| formula | symmetry | system | functional | calculated minimum vertical gap between the valence and conduction bands [eV] | expt. |
|---|---|---|---|---|---|
| cubic perovskite KZnF3 | - | - | r2SCANh | 7.79 | - |
| CsYZnSe3 | Cmcm | at the r2SCAN+rVV10 geometry | PBE0 | 3.80 | optical gap = 2.41 eV (orthorhombic, (010) face) |
| chrysoberyl (BeAl2O4) | - | single point on the r2SCAN geometry | HSE06 with spin-orbit coupling | 8.33 | band gap = 9.0 eV (chrysoberyl, single crystal) |
| La3CuGeSe7 | P6_3 | at the r2SCAN+rVV10 geometry | CAM-B3LYP | 4.85 | band gap = 2.0 eV (hexagonal, approximate value) |
| B1 NaBr | - | at the r2SCAN+rVV10 geometry | r2SCAN0 | 6.65 | band gap = 7.1 eV |
| Tl4CdI6 | P4/mnc | at the r2SCAN+rVV10 geometry | G0W0 from PBE | 3.03 | band gap = 2.8 eV (direct) |
| half-Heusler TiPtSn | F-43m | - | optB86b-vdW | 1.49 | - |
| CaTa4O11 | P6322 | - | HSEsol | 5.23 | band gap = 4.5 eV (optical transmission) |
| K2Ca(CO3)2 | R-3m | - | vdW-DF3-opt2 | 4.44 | - |
| Rb5Li6B11O22 | C2 | on the r2SCAN structure | HSE06 with spin-orbit coupling | 6.25 | - |
| α-GeSe | - | - | hybrid DFT (HSE06) | 1.40 | smallest direct gap = 1.15 eV (single crystal, room-temperature absorption) |
| In6S7 | P2_1/m | - | r2SCAN+rVV10 | 0.32 | band gap = 0.64 eV (single crystal, electrical conductivity and Hall coefficient against temperature) |